Compound & Symmetry & Functional & Volume [Å3/atom] & experimental value \\
\hline
strontium peroxide & Immm, #71 & r2SCAN meta-GGA & 15.2 & SrO2 (I4/mmm): volume 13.76 Å³/atom (diffraction) \\